{"formula": "brownmillerite Sr2In2O5", "sg": "Ima2", "case": "+1.6% uniaxial strain along [100], other dimensions held", "xc": "DFT-PBEsol", "ΔE vs. the undeformed cell [meV per atom]": 1.632, "uniaxial stress (tension positive) [GPa]": 2.409}
{"formula": "MnS", "sg": "P4/nmm", "case": "at 2 GPa", "xc": "MACE-MPA-0 (machine-learned potential)", "enthalpy difference with respect to the NiAs-type structure [meV per atom]": -3.870}
{"formula": "Li2Ca2SbAs", "sg": "Pmm2", "xc": "MACE-MPA-0 (machine-learned potential)", "formation enthalpy [eV per atom]": -0.86}
{"formula": "MgB2ZrO6", "sg": "R-3", "case": "on the lattice of MgB2TiO6", "xc": "DFT-PBE", "calculated bandgap [eV]": 4.40}
{"formula": "HfTi2N3", "sg": "Immm", "xc": "DFT-PBEsol", "V/N [Å³/atom]": 10.1}
{"formula": "orthorhombic MgSnN2", "xc": "DFT-PBEsol", "remark": "doubtful", "direction-averaged optical dielectric constant": 6.219, "directionally averaged long-wavelength refractive index": 2.494}
{"formula": "HfMnSi", "sg": "Pnma", "xc": "DFT-PBEsol", "electronic density of states near the Fermi level (within about 0.4 eV) [states/eV per atom]": 0.700, "degree of spin polarisation around EF [%]": 16.58, "largest on-site spin moment [μB]": 1.559}
{"formula": "Hf3S5Te", "case": "sheet, +6% biaxial strain in its plane", "xc": "HSE06@PBE", "calculated min. direct gap [eV]": 2.657}
{"formula": "Pb2ZrSnO6", "sg": "P4/mmm", "xc": "DFT-PBEsol", "remark": "doubtful: it includes the strain energy of another functional's geometry", "formation enthalpy [eV per atom]": -2.07}
{"formula": "ZrBr", "sg": "R-3m", "case": "+1.6% biaxial strain in the (0001) plane", "xc": "PBE+D3(BJ)", "strain perpendicular to the (0001) plane [%]": -0.732}
{"formula": "SiSbAsO7", "sg": "P63", "case": "+2.4% biaxial strain in the (11-20) plane, other dimensions held", "xc": "PET-MAD-S 1.6 (machine-learned potential)", "ΔE vs. the undeformed cell [meV per atom]": 8.894, "average in-plane stress (tensile positive) [GPa]": 4.205}
{"formula": "LuTaO4", "sg": "P-4m2", "xc": "DFT-r2SCAN", "V/N [Å³/atom]": 11.1, "expt.": "LuTaO4 (P2/c): volume 11.92 Å³/atom (diffraction)"}